Calculated properties

orthorhombic lanthanum indate (+1.2% (001) biaxial strain) was studied in r2SCAN meta-GGA, where its atomic volume equals 14 Å³/atom. Experiment gives unstrained LaInO3 (Pnma) a volume of 13.97 Å³/atom (295 K, diffraction).

Within DFT (PBEsol), Sn2Ge3SSe4 (R3m, no. 160) is found to have an atomic volume of 23 Å³/atom.

Sn2PbCdTe4 (Cmmm) was studied in N12, where its atomic volume equals 31 Å³/atom.

Within r2SCAN meta-GGA, intermetallic MgZrSc5Sn (Amm2, no. 38) is found to have an atomic volume of 23 Å³/atom.

Within MACE-MPA-0 (machine-learned potential), Na4Li4HfSnO8 (P-1) is found to have an atomic volume of 12 Å³/atom.

intermetallic ZrPdAuIn (F-43m, no. 216) was studied in DFT (PBEsol), where its atomic volume equals 18 Å³/atom.

the sodium indium chloride Na3InCl6 (R3, no. 146) (external pressure of 4 GPa) was studied in r2SCAN+SOC, where its atomic volume equals 22 Å³/atom.

Within AM05, Ca2Ir4InSi3 (P-4m2) is found to have an atomic volume of 17 Å³/atom.